Calculated properties

According to DFT (PBE), Ga8P5N3 (space group I4/mmm) has an average volume per atom of 14.6 Å³/atom.
At the DFT (PBEsol) level, AlInN2 (space group P-4m2) shows an average volume per atom of 12.8 Å³/atom.
According to DFT (LDA), Ag substituting for Sr (AgSr) in B1 strontium oxide (12.5% Ag) has a calculated HOMO-LUMO energy gap ΔE_HL of 0.000 eV.
At the DFT (PBEsol) level, the niobium diantimonide(010) surface (space group C2/m) (3.6 Å film) shows an electron work function of 4.61 eV.
At the hybrid DFT (HSE06) level, a two-dimensional (2D) nanosheet of MgFeClI2Br shows a magnetization M of 0.67 μ_B/atom.
According to DFT (LDA), SiGe3N4O2 (space group P1) has a m_e* of 0.37 m_e.
At the LDA (VWN) level, a two-dimensional (2D) nanosheet of ferrous chloride (space group R-3m) (4 layers) shows a D(E) averaged from about 0.2 eV below to about 0.2 eV above E_F of 0.830 states/eV per atom, a spin polarization P close to the Fermi level of -100 % and a max. atomic spin moment m_s of 3.491 μ_B.
When undoped AgSbO3 (Fd-3m) is measured, the band gap is 2.3 eV (powder, spectroscopic ellipsometry). According to DFT (r2SCAN), Sn substituting for Sb (SnSb) in defect pyrochlore silver antimonate (1 in 8) has a calculated widest DOS gap near the Fermi level E_F of 0.907 eV and a calculated HOMO-LUMO energy gap ΔE_HL of 0.000 eV.
According to r²SCAN+rVV10, a two-dimensional (2D) nanosheet of B6C3Se2S has a directionally averaged hole effective mass (harmonic mean) of 0.307 m_e.
At the MEAM (force field) level, the NiPd(11-20) surface (space group R-3m) (7.9 Å film) shows a γ_surf of 1.64 J/m^2.
In the lab, bulk Li2CO3 (C2/c) shows an optical gap of 7.5 eV (roughly, between 7.1 and 7.6 eV by the onset's assumed shape, at 295 K, by reflection electron energy loss spectroscopy). At the DFT (PBE) level, the monoclinic lithium carbonate(001) surface (8.4 Å film) shows a calculated lowest direct bandgap of 5.156 eV.
At the rev-vdW-DF2 level, the Nb2CP MAX phase(11-20) surface (6.5 Å film) shows a D(E) averaged from about 0.2 eV below to about 0.2 eV above E_F of 0.584 states/eV per atom.
In experiments on MnO2 (β, P42/mnm), the work function is 5.38 eV (pyrolytic, high vacuum after heat treatment). At the DFT (LDA) level, the ramsdellite manganese dioxide(100) surface (13.6 Å film) (remark: not the ground state) shows an electron work function of 6.82 eV.
At the DFT (PBEsol) level, Ti substituting for Al in AlF3 (space group Pm-3m) (1 in 8) shows a cell spin magnetic moment of 1 μ_B and a max. atomic spin moment m_s of 0.916 μ_B.
According to MS2, Rb3AgAu2C6N6 (space group P-1) (remark: doubtful: it includes the strain energy of another functional's geometry) has an alloy formation enthalpy from the R-3 parent compounds RbAuC2N2 and RbAgC2N2 of -0.619 meV atom⁻¹.
At the DFT (LDA) level, a neutral Si-site vacancy (VSi) (site 2 of 2) in ordered Ge0.25Si0.75O2 (space group C2) (24-atom cell, from the pure elements) shows a defect formation enthalpy ΔH_f of 16.44 eV.
According to DFT (PBE), YSc4N5 (space group C2/m) has a formation energy per atom of -1.85 eV/atom.
At the DFT (LDA) level, GaAlO3 (space group R32) shows a m_e* of 0.34 m_e.
In the lab, SiO2 (amorphous, fused silica) shows a band gap of 9.0 eV (298 K). According to HSE06@PBE, silica (space group Cm) has a calculated widest DOS gap near the Fermi level E_F of 7.301 eV and a calculated HOMO-LUMO energy gap ΔE_HL of 7.301 eV.
At the DFT (PBEsol) level, the HfTiCSi(100) surface (space group Pmn21) (4.6 Å film) shows an electron work function of 3.42 eV.
At the HSE06@PBE level, a two-dimensional (2D) nanosheet of B4N3P (space group R-3m) (5 layers) shows a calculated lowest direct bandgap of 4.055 eV.
At the rSCAN level, Ta substituting for Nb (site 1 of 2) in NbTiSiGe (space group Pmmm) (25% Ta) shows a D(E) averaged from about 0.4 eV below to about 0.4 eV above E_F of 0.455 states/eV per atom.
At the DFT (r2SCAN) level, the (010) surface of Cu3Al (space group P21/m) (5.4 Å film) (remark: doubtful) shows a D(E) averaged from about 0.2 eV below to about 0.2 eV above E_F of 0.299 states/eV per atom.
At the DFT (PBEsol) level, a neutral Sb-on-Ga antisite (site 3 of 3) in GaAlSb2 (space group P3m1) (36-atom cell) shows an average outward relaxation of the first-neighbor shell around the defect of 0.263 Å and a maximum atomic displacement in the host lattice of 0.316 Å.
Experiment gives Mo0.5W0.5Se2 (monolayer, P63/mmc) an optical gap of 1.65 eV (monolayer, 12 K, photoluminescence). According to rev-vdW-DF2, ordered Mo0.5W0.5Se2 (space group P-3m1) has a calculated widest DOS gap near the Fermi level E_F of 0.862 eV and a calculated HOMO-LUMO energy gap ΔE_HL of 0.862 eV.
According to HSEsol, the beta-thorium tetrachloride(110) surface (17.9 Å film) has a calculated lowest direct bandgap of 5.242 eV.
At the TPSS level, the Sn3SeTe2(010) surface (space group C2/m) (19.7 Å film) (remark: doubtful: it includes the strain energy of another functional's geometry) shows a γ_surf of 0.28 J/m^2.
Measurements on bulk CuGaSe2 (chalcopyrite, I-42d) find a band gap of 1.72 eV. According to hybrid DFT (HSE06), the (110) surface of chalcopyrite CuGaSe2 (space group I-42d) (4.0 Å film) has a calculated band-gap energy of 2.85 eV.
At the DFT (PBEsol) level, the Al3PAsSb(010) surface (space group Cm) (8.2 Å film) shows an ionization potential (IP) of 5.33 eV.
When Sr2MgSi2O7 (P-421m) is measured, the volume is 13.81 Å³/atom (293 K, diffraction). According to LAK, Sr-åkermanite (strontium magnesium disilicate) (space group P-421m) has an average volume per atom of 13.9 Å³/atom.
At the DFT (PBE) level, the (100) surface of B2AlN3 (space group I-4m2) (4.1 Å film) (remark: doubtful) shows an electron work function of 5.21 eV.
When ThAs (Fm-3m) is measured, the volume is 26.62 Å³/atom (diffraction). According to DFT (r2SCAN), thorium monoarsenide (space group Fm-3m) has an average volume per atom of 27.2 Å³/atom.